First-principles data

According to LDA, ordered HgS$_{0.75}$Se$_{0.25}$ [I4/mmm] (lattice parameters set to Cd$_{4}$S$_{3}$Se values) has a mean density of states in a window of roughly ±0.2 eV centred on E$_{F}$ of 0.474 states/eV per atom.
According to r2SCAN, C2 In1 Se1 Ti4 [P-6m2] has a mean density of states in a window of roughly ±0.2 eV centred on E$_{F}$ of 0.261 states/eV per atom.
At the MS-PBEl level, Ag5 Cu1 [P4/mmm] shows a mean density of states in a window of roughly ±0.2 eV centred on E$_{F}$ of 0.272 states/eV per atom.
At the HSE06 level, hafnium digermanide [Cmcm] (+2% axial strain along [001] at fixed cross-section) shows a mean density of states in a window of roughly ±0.2 eV centred on E$_{F}$ of 0.264 states/eV per atom, a total energy per atom referenced to zero strain of 5.044 meV per atom and a tension-positive uniaxial stress of 4.262 GPa.
According to r2SCAN+SOC, Mo1 S4 Ti1 [R3m] (ε_[1-100] = -2.4%, uniaxial) has a mean density of states in a window of roughly ±0.2 eV centred on E$_{F}$ of 0.227 states/eV per atom.
At the r2SCAN+rVV10 level, Nb1 S2 Te2 W1 [P3m1] shows a mean density of states in a window of roughly ±0.2 eV centred on E$_{F}$ of 0.601 states/eV per atom.
At the PBEsol level, Co2B [I4/mcm] (+1.6% biaxial strain in the (001) plane, other dimensions held) shows a mean density of states in a window of roughly ±0.2 eV centred on E$_{F}$ of 1.133 states/eV per atom, a spin polarization around the Fermi energy of -52.07 %, a highest spin moment of any atom of 1.022 μ_B, a total energy per atom referenced to zero strain of 9.256 meV per atom and a mean biaxial stress (tension positive) of 10.27 GPa. Experimentally, unstrained Co2B (tetragonal CuAl2-type, I4/mcm) has an ordered moment of 0.8 μB (for Co).
According to r2SCAN-L, In1 Pt5 [P-62m] has a mean density of states in a window of roughly ±0.2 eV centred on E$_{F}$ of 1.090 states/eV per atom.
According to r2SCAN, rutile tungsten dioxide [P4$_{2}$/mnm] (+0.5% (100) biaxial strain) has a mean density of states in a window of roughly ±0.2 eV centred on E$_{F}$ of 0.252 states/eV per atom, a direction-averaged ω$_{p}$ of 4.094 eV, a ρ × λ (directional average) of 17.14 10⁻¹⁶ Ω m², a total energy per atom referenced to zero strain of 0.622 meV per atom and a mean biaxial stress (tension positive) of 1.835 GPa.
At the TPSS level, TiAs [P-6m2] (-3% biaxial strain in the (0001) plane) shows a mean density of states in a window of roughly ±0.2 eV centred on E$_{F}$ of 0.776 states/eV per atom, a mean magnitude of the group velocity on the Fermi surface of 2.600 10⁵ m/s, a spin polarization around the Fermi energy of -28.29 %, a highest spin moment of any atom of 0.511 μ_B, a total energy per atom referenced to zero strain of 18.18 meV per atom and a mean biaxial stress (tension positive) of -5.129 GPa.
At the rev-vdW-DF2 level, Mo1 N3 Ta2 [R32] (ε_[0001] = +2%, uniaxial) shows a mean density of states in a window of roughly ±0.2 eV centred on E$_{F}$ of 0.405 states/eV per atom, a total energy per atom referenced to zero strain of 8.628 meV per atom and a tension-positive uniaxial stress of 13.25 GPa.
According to LDA, Cu2 Se2 Sn1 Te2 Zn1 [Fmm2] has a mean density of states in a window of roughly ±0.2 eV centred on E$_{F}$ of 0.119 states/eV per atom.
At the LDA level, C5 Nb1 Ti1 W3 [P3m1] shows a mean density of states in a window of roughly ±0.2 eV centred on E$_{F}$ of 0.510 states/eV per atom and a highest spin moment of any atom of 0.000 μ_B.
According to HSEsol, Au3 Ni1 [I4/mmm] has a mean density of states in a window of roughly ±0.2 eV centred on E$_{F}$ of 0.342 states/eV per atom.
According to PBEsol, B1 La1 N1 Rh1 [P4/nmm] has a mean density of states in a window of roughly ±0.2 eV centred on E$_{F}$ of 0.226 states/eV per atom, a VRH shear modulus G of 73.39 GPa, an E$_{VRH}$ of 193.9 GPa, a c$_{11}$ of 244.6 GPa, a c$_{12}$ of 145.5 GPa and a c$_{13}$ of 133.4 GPa.
According to LAK, Al1 Cu1 Ru2 [P4/mmm] has a mean density of states in a window of roughly ±0.2 eV centred on E$_{F}$ of 0.771 states/eV per atom.